DFT results

Q: What does GFN1-xTB (tight binding) give for trigonal ordered ZrS$_{0.5}$Se$_{1.5}$ (P$\bar{3}$m1, No. 164) (remark: doubtful: it relaxed to a cell whose proportions differ from the given one's by over 8%)?
A: The elastic constant C33 is 53.53 GPa, the elastic constant C44 is 6.74 GPa and the Poisson's ratio (Hill average) is 0.331.

Q: What does r2SCAN meta-GGA give for FrCuO2 (Cmcm)?
A: The mean electronic relative permittivity is 3.763 and the long-wavelength refractive index (mean over directions) is 1.940.

Task: estimate the PET-OMat-S (machine-learned potential) result for SnSi3 (Pmmn) (-0.75% biaxial strain in the (010) plane) (remark: without LO-TO splitting).
Answer: top optical phonon 488 cm⁻¹

Q: What does GGA-PBEsol give for VFe4AlSi2 (R-3m) (-2.25% biaxial strain in the (10-10) plane)?
A: The theoretical smallest direct gap is 0.214 eV.

Task: estimate the mBJ result for monoclinic Na$_{3}$Ag$_{2}$AuC$_{6}$ (C2/m, No. 12).
Answer: hole mass (harmonic mean over directions) 1.039 m_e

Q: What does r2SCANh+SOC give for tetragonal ordered In$_{0.4}$Ga$_{0.4}$Al$_{0.2}$As (I$\bar{4}$m2, No. 119) ((001) biaxial strain, ε = +1.6%)?
A: The volume is 25.2 Å³ per atom.

Task: estimate the HSE06 hybrid DFT result for tetragonal ordered Ag$_{2}$Te$_{0.5}$Se$_{0.5}$ (P4mm, No. 99).
Answer: mean electron mass 0.24 electron masses

Q: What does DFT-LDA give for tetragonal ordered ZrCuAgIn$_{0.5}$Al$_{0.5}$ (P$\bar{4}$m2, No. 115) (in the Zr$_{2}$Pd$_{2}$Ag$_{2}$InAl lattice)?
A: The density of states within about 0.2 eV of the Fermi level is 0.376 states/eV per atom.

Measurements on unstrained Hf3N4 (I-43d) find a band gap of 1.8 eV (at an unstated temperature, by x-ray absorption and emission).
Q: What does GLLB-SC give for Th3P4-type Hf$_{3}$N$_{4}$ (under uniaxial strain of +1.5% in the [110] direction)?
A: The theoretical smallest direct gap is 2.249 eV.

Task: estimate the HSE06+D3(BJ) result for monoclinic CuAlSe$_{2}$ (Pm, No. 6) (pressure: 0.5 GPa).
Answer: lowest optical phonon at the zone centre (negative if imaginary) 75.79 cm⁻¹

Task: estimate the r2SCAN meta-GGA result for rhombohedral LiFe$_{2}$IO$_{6}$ (R3, No. 146) (in the LiNi$_{2}$IO$_{6}$ lattice).
Answer: lowest optical phonon at the zone centre (negative if imaginary) 145.3 cm⁻¹

Task: estimate the r2SCAN meta-GGA result for BaSr3Co2Pd2N2 (Fmmm).
Answer: density 6.045 g/cm³, mean distance to the nearest neighbour 2.435 Å, lattice constant a 6.975 Å, lattice constant b 10.80 Å, lattice constant c 11.07 Å and mean distance from Sr to its 2 nearest neighbours 2.703 Å

Task: estimate the GFN1-xTB (tight binding) result for trigonal CGe$_{8}$Si$_{3}$ (P3m1, No. 156).
Answer: lowest optical phonon at the zone centre (negative if imaginary) -133.3 cm⁻¹

Task: estimate the MS0 result for monoclinic Pb$_{3}$GeSe$_{8}$ (P2/m, No. 10).
Answer: theoretical band gap 0.00 eV

Task: estimate the HSE06 hybrid DFT result for tetragonal GaAl$_{2}$P$_{3}$ (I$\bar{4}$m2, No. 119) (pressure: 2 GPa).
Answer: theoretical band gap 2.25 eV

Q: What does DFT-LDA give for trigonal CdZn$_{2}$Se$_{3}$ (P3m1, No. 156)?
A: The lowest optical phonon at the zone centre (negative if imaginary) is 36.58 cm⁻¹.

Task: estimate the SevenNet-l3i5 (machine-learned potential) result for SrSnF6 (R-3).
Answer: bulk modulus 10 GPa

Task: estimate the GGA-PBEsol result for rhombohedral KBrCl$_{2}$ (R$\bar{3}$m, No. 166).
Answer: static permittivity 13.9

Q: What does DFT-LDA give for tetragonal Ir$_{2}$Ag (I4/mmm, No. 139)?
A: The density of states within about 0.2 eV of the Fermi level is 0.880 states/eV per atom and the mean Fermi velocity is 3.718 10⁵ m/s.

Q: What does GGA-PBEsol give for monoclinic Ca$_{2}$ReNi$_{2}$ (C2/m, No. 12)?
A: The density of states within about 0.4 eV of the Fermi level is 0.887 states/eV per atom, the shear modulus (Hill average) is 42.40 GPa, the Young's modulus (Hill average) is 109.7 GPa, the highest zone-centre vibration of the computed cell is 255.5 cm⁻¹, the Poisson's ratio (Hill average) is 0.294 and the longitudinal speed of sound in a polycrystal is 4.584 km/s.

Q: What does GGA-PBEsol give for triclinic Li$_{2}$MgPbSe$_{3}$S (P1, No. 1) (remark: doubtful)?
A: The mean electron mass is 0.28 electron masses.

Q: What does GGA-PBEsol give for rhombohedral TiNiSi$_{4}$ (R$\bar{3}$m, No. 166) (remark: without LO-TO splitting)?
A: The top optical phonon is 418 cm⁻¹.

Task: estimate the GGA-PBEsol result for monoclinic Rb$_{2}$ZrCl$_{2}$Br$_{4}$ (C2/m, No. 12) (under uniaxial strain of +2% in the [010] direction).
Answer: energy relative to the unstrained cell 0.843 meV/atom and uniaxial stress, positive in tension 0.409 GPa

Task: estimate the r2SCAN+SOC result for trigonal InB$_{5}$Sb$_{6}$ (P3m1, No. 156).
Answer: energy of formation 0.35 eV per atom